DFT results

AlB2-type chromium diboride
functional: rMGGAC
electronic density of states near the Fermi level (within about 0.4 eV): 0.334 states/eV per atom
spin polarisation in the vicinity of the Fermi level: 56.42 %
maximum local spin moment: 2.247 μ_B
experiment: ordered moment 0.5 μB (hexagonal C32 (AlB2-type), single crystal, for Cr, neutron scattering)